Simulation summary

Q: What does LDA give for SnMoS4 (P2/m)?
A: The energy of formation is -0.57 eV per atom.

Task: estimate the SCAN result for WSi3C4 (P3m1) (remark: doubtful: the average over energy may be far from the value at the Fermi level itself, and can even change the other way).
Answer: density of states within about 0.4 eV of the Fermi level 0.180 states/eV per atom

Task: estimate the GGA-PBEsol result for cinnabar HgTe (P3121) (remark: without LO-TO splitting).
Answer: top optical phonon 165 cm⁻¹
In the lab, HgTe (zinc blende, F-43m) shows a highest zone-centre phonon of 116 cm⁻¹ (film, 1.5 K, resonant Raman scattering).

Task: estimate the optB88-vdW result for Ge6SSe2Te3 (C2) (-0.5% biaxial strain in the (001) plane).
Answer: calculated smallest direct gap 0.186 eV

Q: What does CHGNet 0.3.0 (machine-learned potential) give for CdMnTe2 (Cmmm) (+2% biaxial strain in the (100) plane)?
A: The energy relative to the unstrained cell is 4.002 meV/atom and the mean in-plane stress, positive in tension is 1.151 GPa.

Task: estimate the GGA-PBEsol result for indium gallium zinc oxide (Imma).
Answer: energy of formation -1.71 eV per atom

Task: estimate the GGA-PBE result for Zr2Nb4C3N3 (P3m1).
Answer: volume 11.4 Å³ per atom

Q: What does PBE+U give for TmFe2In (Fm-3m)?
A: The net moment is 1.52 μB per atom.

Q: What does HSE06@PBE give for Hf3S4Se2 (P-3m1)?
A: The calculated smallest direct gap is 2.302 eV.

Q: What does PET-OMat-S (machine-learned potential) give for Ga2Ta3 (P4/mbm)?
A: The energy of formation is -0.26 eV per atom.

Task: estimate the GGA-PBEsol result for ScBi2GaO6 (R3) (uniaxial strain ε = -0.5% along [0001]).
Answer: volume 12.7 Å³ per atom

Q: What does GFN1-xTB (tight binding) give for wurtzite boron monophosphide (-1% equibiaxial strain in (0001))?
A: The volume is 11.8 Å³ per atom.
In experiments on unstrained BP (F-43m), the volume is 11.68 Å³/atom (diffraction).

Task: estimate the r²SCAN+D3(BJ) result for W4Se3Te5 (Pm) (+0.5% biaxial strain in the (001) plane).
Answer: lattice constant a 6.158 Å, lattice constant b 3.442 Å, lattice constant c 13.74 Å, density 9.182 g/cm³, mean distance to the nearest neighbour 2.656 Å and shortest distance from W to its first shell of neighbours 2.530 Å

Task: estimate the GGA-PBEsol result for wurtzite indium monophosphide (P6_3mc) (uniaxial strain ε = -0.8% along [1-100]).
Answer: mean transverse strain 0.222 %

Q: What does HSE06 give for a 2D sheet of MoSSe?
A: The calculated band gap is 2.26 eV.

Q: What does r²SCAN give for ordered Mg0.1Cd0.1Zn0.8Se (P3m1)?
A: The energy of formation is -0.88 eV per atom.